Calculated properties

compound	space group	system	observed	functional	remark	ionization energy [eV]
(010)-oriented orthorhombic NaC surface	No. 71	16.2 Å thick film	-	LDA	-	5.30
Hf2Zr3S7Se3	-	Sn substituting for Hf (next to 2 S and 4 Se) in a sheet, 1 in 4	-	PBEsol	doubtful: it relaxed to a cell whose proportions differ from the given one's by over 8%	5.99
CdHg2Zn2Se5	I-4m2	(100) surface, 6.3 Å film	-	r2SCAN+D4	-	5.57
monoclinic W3S4Te2	No. 8	isolated sheet, 1-layer-thick film	-	HLE16	doubtful	5.77
RbLiHgF6	P312	(11-20) surface, 8.1 Å film	-	r²SCAN	doubtful: the smearing may have much effect on the result	7.96
Pb2Sn2SSe3	P4mm	(110) surface, 11.9 Å film	-	LDA	-	4.40
(100)-oriented orthorhombic ordered PbSe0.5Te0.5 surface	No. 31	11.1 Å thick film	-	r²SCAN	-	4.75
Ba2CaMoO6	C2/m	(010) surface, 5.9 Å film	-	HSE12s+SOC	-	5.87
(010)-oriented monoclinic Ga6P2As3Sb surface	No. 8	6.0 Å thick film	-	HSE06	-	5.64
CsClF6	R-3m	(11-20) surface, 5.7 Å film	-	SG4	-	7.75
Al2BP3	-	(100) surface slab, thickness ≈ 7 Å, indices referred to the ordered cell	-	PBEsol	-	5.56
RhAlCl6	-	Pt substituting for Rh in a sheet, 1 in 4	-	HSE06	-	7.04
CsCaInBr6	P312	(11-20) surface, 7.2 Å film	-	HSE06	-	7.59
Cd2HgSSe2	Cmc21	(010) surface, 11.0 Å film	-	PBEsol	-	5.63
monoclinic CdSn2O2Br2	No. 12	isolated sheet, 1-layer-thick film	-	r2SCAN-L	-	5.92
(11-20)-oriented hexagonal LaNiSb surface	No. 194	4.4 Å thick film	-	HSEsol	doubtful: this k-mesh is coarse for a metal	4.18
(101)-oriented tetragonal Pr2O2Te surface	No. 139	3.8 Å thick film	-	r²SCAN	-	3.30
(010)-oriented monoclinic In2S3 surface	No. 11	13.6 Å thick film	-	HSE06	-	6.54
(001)-oriented perovskite SrSnO3 surface	No. 62	11.4 Å thick film	SrSnO3 (Pnma): ionisation energy = 7.923 eV (film, 11 nm, in situ UPS)	HSE12s	-	7.27
MnGe4Se5	-	(100) surface slab, thickness of about 9 Å, with substitution of the outermost Ge by Sn	-	r²SCAN	-	3.94
(001)-oriented perovskite InCrO3 surface	-	5.2 Å thick film	-	HISS	not the ground state	7.14
(010)-oriented monoclinic NaHgSe surface	No. 12	10.7 Å thick film	-	PBEsol	-	4.82
KIO2F2	Pca21	(100) surface, 8.3 Å film	-	HSE06	-	7.37
(100)-oriented orthorhombic Ga3NAsSb surface	No. 44	5.6 Å thick film	-	r²SCAN	-	4.69
(010)-oriented monoclinic Ag2ZnIn2S5 surface	No. 8	7.9 Å thick film	-	HSE06	-	6.26
monoclinic Hf4ZrS4Se6	No. 8	isolated sheet, number of layers: 2	-	optB88-vdW	-	6.07
(010)-oriented monoclinic YScTe3 surface	No. 11	4.2 Å thick film	-	HSE06	-	6.08
AlSiO3	-	(10-10) surface slab, around 8 Å in thickness, indices relative to the ordered structure's axes, outermost O exchanged for Se	-	mBEEF	-	5.43
La2OS2	-	(010) surface slab, around 8 Å in thickness, indices relative to the ordered structure's axes, outermost S exchanged for Se	-	PBEsol+D3(BJ)	-	4.80
triclinic Sb2SeTe2	No. 2	isolated sheet, 1-layer-thick film	-	HISS+SOC	-	5.47
(100)-oriented orthorhombic CsHO surface	No. 62	4.4 Å thick film	-	LDA	-	3.89
(10-11)-oriented trigonal CaAg2S2 surface	No. 164	9.5 Å thick film	-	r²SCAN	-	4.89